Computed values

Task: estimate the OFR2 result for NiSe3Sr (space group P63mc, No. 186).
Answer: formation energy -0.87 eV/atom

Task: estimate the SevenNet-0+D3(BJ) (machine-learned potential) result for NbO4Sb (space group C2/c, No. 15).
Answer: formation energy -2.04 eV/atom

Task: estimate the PET-OMat-S (machine-learned potential) result for Al2Cu3Nb2Rh (space group P3m1, No. 156).
Answer: formation energy -0.23 eV/atom

Q: What does PET-OMat-S (machine-learned potential) give for Cd4La3LuPd8 (space group R-3m)?
A: The formation energy is -0.68 eV/atom.

Q: What does r2SCAN+SOC give for Ta2MoPt (space group P4/mmm)?
A: The formation energy is -0.40 eV/atom.

Q: What does MACE-MPA-0 (machine-learned potential) give for Hf3PdSi3 (space group C2/m, No. 12)?
A: The formation energy is -0.85 eV/atom.

Q: What does DFT-PBEsol give for AsO6SrTa (space group P312, No. 149)?
A: The formation energy is -2.44 eV/atom.

Q: What does DFT-PBEsol give for Cl6Cs2InTl (space group P4/mmm, No. 123)?
A: The formation energy is -1.43 eV/atom.

Q: What does WC give for Na2MgSnCl6 (space group R3)?
A: The formation energy is -1.82 eV/atom.

Q: What does PET-OMat-S (machine-learned potential) give for CrPt2Al (space group P4/mmm)?
A: The formation energy is -0.61 eV/atom.

Task: estimate the DFT-HSE06 result for AlTaTi2 (space group P4/mmm, No. 123).
Answer: formation energy -0.23 eV/atom

Q: What does DFT-HSE06 give for YZnAl (space group Imm2) (remark: doubtful: it includes the strain energy of another functional's geometry)?
A: The formation energy is -0.53 eV/atom.

Task: estimate the DFT (LDA) result for Co4Ni3Pd2Pt (space group P4mm, No. 99) (remark: doubtful: it includes the strain energy of another functional's geometry).
Answer: formation energy 0.08 eV/atom

Task: estimate the DFT-PBEsol result for H5MnSc (space group C2/c, No. 15).
Answer: formation energy -0.22 eV/atom

Q: What does PET-OMAD-S (machine-learned potential) give for Cu3Ta (space group Fm-3m, No. 225)?
A: The formation energy is 0.08 eV/atom.

Q: What does DFT-r2SCAN give for N2PbSiTi4 (space group P2/m, No. 10)?
A: The formation energy is -1.07 eV/atom.

Task: estimate the MS-B86bl result for Sr2Co2CP2 (space group C2/m) (remark: doubtful: it includes the strain energy of another functional's geometry).
Answer: formation energy -0.51 eV/atom

Q: What does DFT-PBEsol give for As3Hf8Ni4P (space group Cm, No. 8)?
A: The formation energy is -0.89 eV/atom.

Task: estimate the PET-MAD-S 1.6 (machine-learned potential) result for Ca2LuAgTe4 (space group P2/m).
Answer: formation energy -1.42 eV/atom

Task: estimate the PET-OMat-S (machine-learned potential) result for Ru2Se7Sr3 (space group I4/mmm, No. 139).
Answer: formation energy -0.87 eV/atom

Task: estimate the SCAN+rVV10 result for AuCl4K (space group C2/c, No. 15) (remark: doubtful: it includes the strain energy of another functional's geometry).
Answer: formation energy -1.17 eV/atom
Measurements on AuCl4K (P21/c) find a formation enthalpy of -609 kJ/mol (isoperibol solution calorimetry).

Task: estimate the AM05 result for GaInN4SnZn (space group Amm2, No. 38) (Cm chemical order, 50% hetero-pairs) (remark: doubtful: it includes the strain energy of another functional's geometry).
Answer: formation energy -0.18 eV/atom

Task: estimate the WC result for AgAlSTe (space group I212121, No. 24) (remark: doubtful: it includes the strain energy of another functional's geometry).
Answer: formation energy -0.51 eV/atom

Q: What does DFT-r2SCAN give for cubic MgO4Ti2?
A: The formation energy is -3.14 eV/atom.